Simulation summary

| formula | symmetry | case | theory | average volume per atom [Å3/atom] | experiment |
|---|---|---|---|---|---|
| Dy2RhCoZn2 | Pnma | - | PBE | 18.2 | - |
| wurtzite SiGe | P63mc | - | LDA | 20.6 | - |
| Sr2OS | R-3m, rhombohedral | - | PET-MAD-S 1.6 (machine-learned potential) | 21.9 | - |
| SnGe6C | P3m1, trigonal | +2% uniaxial strain parallel to [0001] | LDA | 20.4 | - |
| Sn3NiP4 | I-42m, tetragonal | under an applied pressure of 4 GPa | PBE | 22.3 | - |
| beta-beryllium monoxide | - | under biaxial strain of +1% in the (001) plane | PBEsol+D3 | 7.2 | unstrained BeO (P42/mnm): volume 6.97 Å³/atom (diffraction) |
| PbGeSi2O8 | P3, trigonal | - | r²SCAN | 18.2 | - |
| LuYO3 | P3m1, trigonal | - | PBE | 13.4 | - |
| LuTiSi | P4/nmm | - | r²SCAN | 19.4 | - |
| TiNb2HfC4 | C2/m, monoclinic | under biaxial strain of -1.5% in the (100) plane | PBEsol | 10.8 | - |
| indium orthotantalate | I41/amd, tetragonal | - | PET-OMAD-S (machine-learned potential) | 12.2 | InTaO4 (P2/c): volume 11.98 Å³/atom (diffraction) |
| Zr3Al | Pm-3n | - | PBEsol | 20.6 | Zr3Al (Pm-3m): volume 21.18 Å³/atom (diffraction) |
| ordered Mg0.5Zn0.5O | P3m1, trigonal | under biaxial strain of -0.8% in the (0001) plane | rigid-ion Morse (force field) | 11.8 | - |
| HfSiC2 | P3m1, trigonal | -2% uniaxial strain parallel to [0001] | r²SCAN | 13.0 | - |
| AlB2N3 | Cmc21, orthorhombic | under an applied pressure of 8 GPa | optB88-vdW | 7.1 | - |
| RuSi2 | Fm-3m | - | PBE | 15.2 | - |
| ordered In0.5Al0.5Sb | P3m1, trigonal | - | PBEsol | 31.9 | - |
| NbPb2ScO6 | Pmm2, orthorhombic | -1.6% uniaxial strain parallel to [010] | PBEsol | 13.6 | - |
| anti-La2O3-type Mg3Sb2 | - | +1.6% uniaxial strain parallel to [0001] | LDA | 25.2 | unstrained Mg3Sb2 (P-3m1): volume 26.18 Å³/atom (diffraction) |
| SnRuSr2O6 | I4/m, tetragonal | under an applied pressure of 5 GPa | PBEsol | 12.3 | - |
| SiC | P3m1 | - | GFN1-xTB (tight binding) | 11.5 | SiC (R3m): volume 10.36 Å³/atom (diffraction) |
| ordered Cd0.2Zn0.8S | R3m, rhombohedral | under biaxial strain of +2.4% in the (10-10) plane | PBEsol | 20.8 | - |
| Ga2InAlO6 | P-3m1, trigonal | under biaxial strain of +0.75% in the (10-10) plane | PBE | 11.1 | - |
| ordered Sr0.5Ca0.5F2 | R-3m, rhombohedral | - | PET-OMAD-S (machine-learned potential) | 14.6 | - |